Q: What does Stillinger-Weber (force field) give for ordered Cd0.25Hg0.75S0.25Se0.25Te0.5 (Cm)?
A: The V/N is 29.9 Å3/atom.

Q: What does HSE06 give for PtRh2 intermetallic (P-3m1)?
A: The V/N is 14.1 Å3/atom.

Q: What does PBEsol give for ScBi3S6 (scandium bismuth sulfide) (R-3)?
A: The V/N is 25.6 Å3/atom.

Q: What does r²SCAN+rVV10 give for VSnS3Te (P3m1)?
A: The V/N is 22.1 Å3/atom.

Task: estimate the HSE06 result for Al2GaB2P5 (Cm).
Answer: V/N 16.5 Å3/atom

Experiment gives La2O3 (Ia-3) a volume of 18.62 Å³/atom (diffraction).
Task: estimate the PBEsol result for La2O3 (lanthanum oxide) (R-3).
Answer: V/N 18.4 Å3/atom

Q: What does r2SCAN give for ordered In0.2Ga0.6Al0.2As (R3m)?
A: The V/N is 23.9 Å3/atom.

Task: estimate the PBEsol+D3(BJ) result for GeC (R-3m) (ε_biax = -1% in the (0001) plane).
Answer: V/N 11.9 Å3/atom